First-principles data

According to HSE03, Ga2Al3As5 (Cm, No. 8) (ε_[100] = -0.8%, uniaxial) has a calculated band gap of 1.87 eV.
At the HSE06 level, Mn2OSe (I-42d) (remark: not the ground state) shows a calculated band gap of 1.00 eV.
At the optB88-vdW level, Ta5Ru (Cmmm, No. 65) (uniaxial [100] strain of +4.5%, laterally clamped) shows a calculated band gap of 0.00 eV.
According to HSE06, BaZn2AlGe (Imm2, No. 44) has a calculated band gap of 0.00 eV.
According to LDA, KAu2PSe4 (I222) has a calculated band gap of 1.19 eV.
According to HSE06, TaNbAs2O10 (Amm2) has a calculated band gap of 4.96 eV.
According to HSE06, HfCuSi2 (P4/nmm, No. 129) (biaxially strained by +2.4% in the (001) plane, cell otherwise fixed) has a calculated band gap of 0.00 eV.
At the WC level, AgAlS2 (P3m1, No. 156) (biaxially strained by +3% in the (0001) plane, cell otherwise fixed) shows a calculated band gap of 1.64 eV. Experimentally, unstrained AgAlS2 (I-42d) has a band gap of 3.13 eV (single crystal, room-temperature gap).
At the mTASK level, Ag4Zn2Si2Se3S5 (P1) (+4.5% uniaxial strain along [100]) shows a calculated band gap of 2.78 eV.
According to r2SCAN, Sc2Zn2Sn (Cmmm) has a calculated band gap of 0.00 eV.
At the PBEsol+SOC level, MgMoBr6 (R-3, No. 148) shows a calculated band gap of 0.00 eV.
At the HSE06 level, TaMnCoAl (F-43m, No. 216) (at a pressure of 1.5 GPa) shows a calculated band gap of 1.49 eV.